Computed values

| Compound | Symmetry | System | Functional | Remark | Result | experiment |
|---|---|---|---|---|---|---|
| BeZnSi2As4 | I-4 | Ni on Si's site | r²SCAN, against HSE06's band edges | - | donor ionization energy ΔE_D from the conduction band edge 1.51 eV; defect acceptor level above the valence band edge 0.76 eV; deepest defect transition level, from the nearer of the VBM and CBM 0.76 eV; defect-related photoluminescence (PL) peak energy 0.83 eV; classical capture barrier height in the configuration coordinate diagram 1.08 eV | - |
| ordered Cd0.25Zn0.75S | I-42m, No. 121 | - | DFT (r2SCAN) | - | bulk elastic modulus 73 GPa | - |
| GaF3 | R-3c | - | DFT (r2SCAN) | - | cell volume per atom 11.5 Å3/atom | volume 11.77 Å³/atom (293 K, diffraction) |
| Fe5Zn3 | Cmmm, No. 65 | - | DFT (r2SCAN) | - | bulk elastic modulus 144 GPa | - |
| ordered MgSn0.5Si0.5P2 | I-4, No. 82 | - | DFT (r2SCAN) | - | theoretical density 2.89 g cm⁻³; energy above the convex hull of competing phases 4 meV per atom; E_coh per atom 3.58 eV/atom | - |
| ordered In0.75Al0.25P | P-43m, No. 215 | - | derived from a search for surface states (r²SCAN+rVV10) | - | surface band gap as a percentage of the bulk gap at the semi-local level 87 % | - |
| ZnHfF6 | Fm-3m | - | hybrid DFT (HSE06) | - | theoretical VBM–CBM gap 8.65 eV | - |
| Ag16Be7PdGe8S32 | C2, No. 5 | - | DFT (r2SCAN) | - | theoretical density 4.55 g cm⁻³; energy above the convex hull of competing phases 21 meV per atom; E_coh per atom 3.65 eV/atom | - |
| C6ON4 | P21/c | (010) surface | r²SCAN+rVV10 | - | surface energy per unit area 0.18 J/m^2 | - |
| AgMg2InTe4 | I-42m, No. 121 | point defect Mg_In | the study of a defect (r²SCAN+rVV10, against HSE06's band edges, with one trapped carrier's self-interaction removed) | - | E_form (mid-gap Fermi level, growth conditions favoring the defect) 0.26 eV | - |
| TiCoSi (210) surface | Pnma, No. 62 | - | DFT (r2SCAN) | on (210), with the saddle 0.38 eV below the gas | activation barrier E_a for dissociative adsorption of H2O(g) calculated with the r2SCAN functional 0.00 eV | - |
| Ti4PbC3 | P6_3/mmc, No. 194 | - | r²SCAN+rVV10 | - | formation energy per atom -0.88 eV/atom | - |
| Zr2NbGe2 | P4/mbm, No. 127 | - | r²SCAN+rVV10 | - | rigidity modulus 100 GPa; tensile modulus 246 GPa | - |
| Ba8Nb7O24 | P-3m1 | (0001) surface | DFT (r2SCAN) | - | workfunction 1.96 eV | - |
| Sc3Pd2Hg3 | P-62m | - | DFT (r2SCAN) | - | net magnetization 0.00 μ_B/atom | - |
| Mn7GeN2 (001) surface | P4/mmm, No. 123 | - | RPBE | - | RPBE-calculated hydrogen adsorption energy ΔE_H* -0.08 eV | - |